rev-vdW-DF2 run on Sn5BiSe6(100) surface [P21/m] finished: surface energy = 0.3 J/m^2
r²SCAN+rVV10 run on In3Cu7Pd8(221) surface [Cmmm] finished: surface energy = 1.8 J/m^2
DFT-r2SCAN run on K2NaSrCaY3Mn4O16 [P-1] finished: modulus of rigidity (G) = 75 GPa, Young's modulus (Y) = 188 GPa
DFT-r2SCAN run on AlFe4Mn(001) surface [Pmma] finished: surface energy = 1.6 J/m^2
DFT-PBEsol run on AuWTa2 [P4/nmm] finished: atomic volume = 17 Å3/atom
r²SCAN+U run on α-ferric oxide, interstitial H finished: binding energy of an extra hydrogen atom to the host lattice = -0.34 eV, volume occupied by a single inserted H atom = 5.6 Å³, net spin moment change of the simulation cell after inserting one hydrogen atom = 1 μB
DFT-r2SCAN run on sodium tellurate [Pbcn] finished: bulk modulus B = 73 GPa
DFT-r2SCAN run on HfTiRu4Ge2 [R-3m], (11-20) surface finished: surface energy = 2.3 J/m^2
DFT-r2SCAN run on Sc5Zn6N9 [R-3m] finished: calculated energy band gap = 0.5 eV
DFT-r2SCAN run on LiCr4N5 [R-3m], (0001) surface finished: surface energy = 1.0 J/m^2
DFT-r2SCAN run on Tb3Pd3Ga8 [Cmcm] finished: density ρ = 8.80 g/cc, energy relative to the most stable decomposition products = 25 meV per atom, electronic DOS g(E_F) = 0.27 per eV per atom
DFT-r2SCAN run on kesterite-type CZTS(101) surface finished: surface energy = 0.5 J/m^2
DFT-r2SCAN run on W4K4O13 [Cmcm] finished: atomic volume = 13 Å3/atom
DFT-r2SCAN run on Ti5N2(21-1) surface [C2/c] finished: surface energy = 2.4 J/m^2
r²SCAN+rVV10 run on 2H-TaTe2 [P63/mmc] finished: atomic volume = 28 Å3/atom; vs experiment: TaTe2 (C2/m): volume 26.32 Å³/atom (diffraction)
DFT-r2SCAN run on In2Hf2N [R-3m] finished: atomic volume = 19 Å3/atom
DFT-HSE06 run on zinc-blende Ge0.5Si0.5 finished: calculated minimum direct energy gap = 2.55 eV
RPBE run on Ga9Ir3Dy2(100) surface [Cmcm] finished: surface energy = 1.0 J/m^2
r²SCAN+U+rVV10 run on trirutile copper(II) tantalate finished: density ρ = 8.52 g/cc, energy relative to the most stable decomposition products = 29 meV per atom
DFT-r2SCAN run on thorium disilicide [I41/amd] finished: density ρ = 7.77 g/cc, energy relative to the most stable decomposition products = 14 meV per atom, cohesive energy E_c = 5.71 eV per atom, electronic DOS g(E_F) = 0.68 per eV per atom; vs experiment: density 7.79 g/cm³ (α, tetragonal, theoretical (X-ray) density)
r²SCAN+U+rVV10 run on MnHfO3 [R-3] finished: total magnetic moment per atom = 0.0 Bohr magnetons per atom
DFT-r2SCAN run on Si7C6 [P2221] finished: density ρ = 3.07 g/cc, cohesive energy E_c = 6.24 eV per atom
DFT-r2SCAN run on Zr2ZnN3 [R3m] finished: ΔH_f = -1.4 eV per atom
DFT-r2SCAN run on MnKS2 [I-4m2] finished: calculated energy band gap = 0.0 eV